DFT results

crystal; symmetry; system; functional; remark; result; observed
tetragonal Y-Ru-Zn compound YRuZn₂; I4/mmm; neutral missing zinc atom, 32-atom supercell; DFT-r2SCAN; -; DOS within ~0.4 eV of E_F 0.373 states/eV per atom; -
tetragonal Ti-Al compound Ti₄Al₅(110); I4/mmm; 6.1 Å thick film; SevenNet-0 (machine-learned potential); -; surface energy per unit area 1.62 J m⁻²; -
monoclinic scandium germanide ScGe; P2₁/m; -; DFT-r2SCAN; -; DOS within ~0.4 eV of E_F 0.473 states/eV per atom; -
orthorhombic magnesium scandium chromium sulfide MgScCrS₄; Imma; neutral antisite scandium on the magnesium sublattice, 28-atom cell, μ_i = μ_i(pure element); optB88-vdW; doubtful: it includes the strain energy of another functional's geometry; formation energy E_f -0.51 eV; -
Zr5CoSb3; P63/mcm; Ti substituting for Zr (17-fold site), 1 in 20; r²SCAN+rVV10; -; DOS within ~0.4 eV of E_F 0.654 states/eV per atom; -
tetragonal yttrium scandium antimonide Y₄ScSb₅(100); I4/m; 9.6 Å thick film; DFT-PBEsol; -; WF 4.17 eV; -
tetragonal Mg-Ta-Rh compound MgTaRh₂; P4/mmm; -; DFT-PBEsol; -; "lattice constant a 3.035 Å; unit-cell edge length c 6.658 Å"; -
orthorhombic hafnium platinum germanide HfPtGe; Pnma; -; WC; -; computed band gap E_g 0.00 eV; -
trigonal CN₄V₂W₃; P3m1; neutral missing nitrogen atom (site 3 of 4), 40-atom cell, μ_i = μ_i(pure element); PET-OMat-S (machine-learned potential); -; formation energy E_f 0.73 eV; -
hexagonal OZr; -; -; DFT-HSE06; doubtful: the average over energy may be far from the value at the Fermi level itself, and can even change the other way; DOS within ~0.4 eV of E_F 0.024 states/eV per atom; -
tetragonal V-Pd-Au compound VPd₅Au₂(100); I4/mmm; 9.8 Å thick film; DFT-PBEsol; -; "mean nearest-neighbour distance 2.636 Å; slab thickness d between the centres of the outermost atoms 8.034 Å; shortest interatomic distance 2.490 Å"; -
tetragonal hafnium tantalum carbide HfTa₄C₅(001); I4/mmm; 11.2 Å thick film; DFT-PBEsol; -; WF 3.70 eV; -
monoclinic BaSe₃Si(001); C2/m; 10.7 Å thick film; vdW-DF3-opt1; doubtful: it includes the strain energy of another functional's geometry; surface energy per unit area 0.26 J m⁻²; -
FeRu3CoNi2; Amm2; -; DFT-r2SCAN; doubtful; "DOS within ~0.4 eV of E_F 1.140 states/eV per atom; DOS spin polarization near E_F 7.27 %; highest spin magnetic moment among all atomic sites 2.996 μ_B"; -
cubic Nb-Mn-Co-Ga compound NbMnCoGa(110); F-43m; 10.4 Å thick film; DFT (LDA); doubtful: it includes the strain energy of another functional's geometry; surface energy per unit area 2.67 J m⁻²; -
Y2NiZnO6; R-3; -; DD-RSH-CAM; -; "computed max. energy gap near E_F 3.432 eV; computed HOMO-LUMO gap 3.432 eV"; -
CaCu5-type Co₅Y; -; -; DFT (LDA); -; "DOS within ~0.4 eV of E_F 1.539 states/eV per atom; DOS spin polarization near E_F -59.47 %; highest spin magnetic moment among all atomic sites 1.421 μ_B"; ordered moment 1.72 μB (for Co, polarized neutron diffraction)
LiCu2AgZrSe4; P-42m; -; SCAN0; doubtful: it includes the strain energy of another functional's geometry; energy relative to the composition-weighted average of LiAg₃ZrSe₄ and LiCu₃ZrSe₄ in their P-43m forms -10.34 meV per atom; -
tetragonal lanthanum rhodium nickel silicide La₂RhNi₃Si₄; P-4m2; neutral oxygen at an interstitial site, 30-atom supercell; LDA+U; -; DOS within ~0.4 eV of E_F 0.532 states/eV per atom; -
triclinic As₃Ga₂In₄Sb₃; P1; zinc at the gallium position (next to 1 As and 3 Sb), 1 out of 6; DFT-r2SCAN; -; "lattice constant a 4.340 Å; b-axis lattice constant 8.754 Å; unit-cell edge length c 9.795 Å; average of the 4 shortest interatomic distances from the doping site 2.594 Å; ΔV/V (per-atom volumes) -0.739 %"; -
monoclinic AlAs₂BGaP; C2; -; DFT-HSE06; -; ΔE_f -0.26 eV per atom; -
orthorhombic Ag₂GeHgS₂Te₂; Fmm2; -; DFT-r2SCAN; -; ΔE_f -0.19 eV per atom; -
Sr2Pd4As3Sb; P-4m2; neutral Sr vacancy, 30-atom cell; DFT-r2SCAN; -; DOS within ~0.4 eV of E_F 0.506 states/eV per atom; -
orthorhombic AsGa₂InN₂(010); Imm2; 5.4 Å thick film; r²SCAN+rVV10; doubtful; WF 4.09 eV; -
rhombohedral indium aluminum antimonide InAlSb₂; R3m; zinc at the aluminum position (site 2 of 2), 1 out of 8; DFT-r2SCAN; -; substitution energy E_sub 0.57 eV; -
tetragonal Pt-Ni-Au compound Pt₃Ni₂Au; P4/mmm; -; MACE-MPA-0 (machine-learned potential); -; "elastic tensor component C44 66.93 GPa; Poisson's ratio (Voigt–Reuss–Hill average) 0.368; longitudinal sound velocity v_l (polycrystalline) 4.099 km s⁻¹; aggregate shear-wave velocity V_S 1.875 km s⁻¹; elastic-constant Debye temperature T_D 257.6 K"; -
tetragonal Pt-In compound Pt₈In; I4/mmm; -; AM05; doubtful: it includes the strain energy of another functional's geometry; ΔE_f -0.15 eV per atom; -
trigonal strontium iridium cobalt oxide SrIrCoO₆(11-20); P312; 10.1 Å thick film; DFT (LDA); -; "DOS within ~0.2 eV of E_F 0.545 states/eV per atom; DOS spin polarization near E_F -6.70 %; highest spin magnetic moment among all atomic sites 1.679 μ_B"; -
tetragonal Ag₂AlFe₂Ga₃Rh₈; I4/mmm; -; PET-OMat-S (machine-learned potential); -; cell volume per atom 14.3 Å³/atom; -
Lu4S5O3; Cm; -; MACE-MPA-0+D3(BJ) (machine-learned potential); doubtful: the cell and its end members may not have kept one structure; energy relative to the composition-weighted average of LuO₂ and LuS₂ in their C2/m forms 86.66 meV per atom; -
monoclinic Bi₃SSbTe₅; Cm; neutral antisite bismuth on the tellurium sublattice (site 2 of 5), 30-atom cell, μ_i = μ_i(pure element); rVV10; -; formation energy E_f 1.23 eV; -
hexagonal magnesium antimonide Mg₁₅Sb; P-6m2; silver at the magnesium position (site 2 of 5), 1 out of 45; LAK; -; DOS within ~0.4 eV of E_F 0.348 states/eV per atom; -